- CoZrTiSi₂ [C2/m, No. 12]: PET-OMat-S (machine-learned potential) bulk modulus B 157 GPa
- V₂Hf₂C₃N [R3̄m, No. 166]: DFT-PBEsol bulk modulus B 280 GPa
- Pd2AsTe3 [P-3m1]: DFT (r2SCAN) bulk modulus B 50 GPa
- Cd₂AgMgTe₄ [Ama2, No. 40]: PET-MAD-S 1.6 (machine-learned potential) bulk modulus B 39 GPa
- InFe₂N [P6₃/mmc, No. 194]: DFT-PBEsol bulk modulus B 184 GPa
- ScIn3AlN5 [Imm2]: DFT (r2SCAN) bulk modulus B 153 GPa
- Zn₄Mg₃STe₆ [R3m, No. 160]: MACE-MPA-0 (machine-learned potential) bulk modulus B 44 GPa
- CdCaOS [P6₃mc, No. 186], at the lattice parameters of CaZnOS: DFT-PBEsol bulk modulus B 118 GPa
- In₅MnLa [P4/mmm, No. 123]: PET-OMat-S (machine-learned potential) bulk modulus B 52 GPa
- antifluorite Li₂S [Fm3̄m, No. 225]: DFT (r2SCAN) bulk modulus B 42 GPa; vs measured: bulk modulus 41 GPa
- AlB2-type TaB₂: rev-vdW-DF2 bulk modulus B 305 GPa; vs measured: bulk modulus 336.3 GPa (AlB2-type hexagonal, powder, equation of state from high-pressure X-ray diffraction)
- FeAgClBr₃ [P1, No. 1]: MACE-MPA-0 (machine-learned potential) bulk modulus B 5 GPa